Calculated properties

| crystal | symmetry | method | formation energy [eV/atom] | experimental value |
|---|---|---|---|---|
| BaGdCl5 | C2/c | r2SCAN+rVV10 | -2.85 | - |
| wadeite (K$_2$ZrSi$_3$O$_9$) | - | r2SCAN meta-GGA | -3.06 | formation enthalpy = -4569.9 kJ/mol (wadeite, 298 K, drop-solution calorimetry) |
| TaNiGe | Pnma | r2SCAN meta-GGA | -0.45 | - |
| maslovite (BiPtTe) | - | r2SCAN+rVV10 | -0.37 | - |
| CsPd$_2$F$_5$ | Imma, #74 | r2SCAN meta-GGA | -1.88 | - |
| Ni$_2$GaS$_3$ | Cc, #9 | r2SCAN meta-GGA | -0.57 | - |
| Ag$_3$Ni$_2$O$_4$ | P6$_3$/mmc, #194 | r2SCAN meta-GGA | -0.69 | - |
| AlSiCN | P3m1 | r2SCAN meta-GGA | -0.93 | - |
| PdPtS$_2$ | Pmmm, #47 | r2SCAN meta-GGA | -0.50 | - |
| CdAl4O7 | C2/c | r2SCAN meta-GGA | -2.95 | - |
| BaAgB$_3$S$_6$ | Cc, #9 | r2SCAN meta-GGA | -0.88 | - |
| Hf$_3$C$_2$N | Immm, #71 | r2SCAN meta-GGA | -1.43 | - |
| LiCrS$_2$ | P$\bar{3}$m1, #164 | r2SCAN meta-GGA | -1.30 | - |
| KCu(CO$_3$)F | Pmc2$_1$, #26 | r2SCAN meta-GGA | -1.71 | - |
| CdCl2-type CoCl2 | R-3m | r2SCAN+U+rVV10 | -1.06 | formation enthalpy = -313 kJ/mol (CdCl2 type) |
| yttrium oxyfluoride | Fddd, #70 | r2SCAN meta-GGA | -4.14 | YOF (R-3m): formation enthalpy = -1235 kJ/mol (powder, 298 K, oxide melt drop solution calorimetry) |